First-principles data

[r²SCAN+rVV10] triclinic CaBr₂·4H₂O (space group P1̄, #2): calculated smallest direct band-gap energy Eg,dir = 5.04 eV
[DFT (r2SCAN)] orthorhombic GeLi₂MgO₄ (space group Pmn2₁, #31): calculated smallest direct band-gap energy Eg,dir = 4.76 eV; vs experimental value: band gap = 5.47 eV (orthorhombic Pmn2_1, powder, 300 K, diffuse reflectance spectroscopy)
[hybrid DFT (HSE06)] triclinic Hf₂N₂O (space group P1, #1): calculated smallest direct band-gap energy Eg,dir = 3.18 eV, calculated band gap with SOC = 3.12 eV, calculated Eg^dir (with SOC) = 3.18 eV
[hybrid DFT (HSE06)] trigonal Fe₃O₁₄Si₂Sr₃Ta (space group P321, #150): calculated smallest direct band-gap energy Eg,dir = 4.32 eV, calculated band gap with SOC = 4.11 eV
[GW (G0W0 from r²SCAN)] rhombohedral BiSb₃Te₆ (space group R3m, #160): calculated smallest direct band-gap energy Eg,dir = 0.56 eV, renormalisation factor Z at the valence-band maximum = 0.76, spectral weight of the quasiparticle peak at the CBM = 0.77; vs experimental value: BiSb3Te6 (alloy, R-3m): band gap = 0.17 eV (FTIR absorption edge)
[DFT (r2SCAN)] rhombohedral B₃HO₁₁Zn₆ (space group R3c, #161): calculated smallest direct band-gap energy Eg,dir = 3.46 eV
[hybrid DFT (HSE06)] Pu(OH)2Cl (space group P21/m): calculated smallest direct band-gap energy Eg,dir = 3.29 eV
[hybrid DFT (HSE06)] monoclinic CuGaOS (space group P2₁/c, #14): calculated smallest direct band-gap energy Eg,dir = 1.34 eV, calculated band gap with SOC = 1.33 eV
[hybrid DFT (HSE06)] monoclinic Na₃Ni₂O₆Pd (space group C2/m, #12): calculated smallest direct band-gap energy Eg,dir = 0.44 eV
[hybrid DFT (HSE06)] LiCa3OsO6 (space group R-3c): calculated smallest direct band-gap energy Eg,dir = 2.71 eV
[hybrid DFT (HSE06)] monoclinic Bi₅K₃O₂₄P₆ (space group C2/c, #15): calculated smallest direct band-gap energy Eg,dir = 5.66 eV, calculated band gap with SOC = 4.74 eV, calculated Eg^dir (with SOC) = 4.76 eV
[hybrid DFT (HSE06)] rhombohedral CoCr₂MnO₆ (space group R3, #146): calculated smallest direct band-gap energy Eg,dir = 2.64 eV
[hybrid DFT (HSE06)] monoclinic Ge₂K₆O₇ (space group P2₁/c, #14): calculated smallest direct band-gap energy Eg,dir = 4.90 eV, calculated band gap with SOC = 4.90 eV
[hybrid DFT (HSE06)] monoclinic Br₇In₃Pa (space group Cm, #8): calculated smallest direct band-gap energy Eg,dir = 2.88 eV
[hybrid DFT (HSE06)] orthorhombic Cs₂Pd₃Se₆U (space group Fmmm, #69): calculated smallest direct band-gap energy Eg,dir = 1.67 eV
[r²SCAN+U+rVV10] tetragonal Cl₅CoCsRb₂ (space group I4/mcm, #140): calculated smallest direct band-gap energy Eg,dir = 3.57 eV